First-principles data

r2SCAN+D4 run on NbSe2Br2 (space group C2/m) finished: cell volume per atom = 26.2 Å3/atom [experiment: volume = 25.58 Å³/atom (293 K, diffraction)]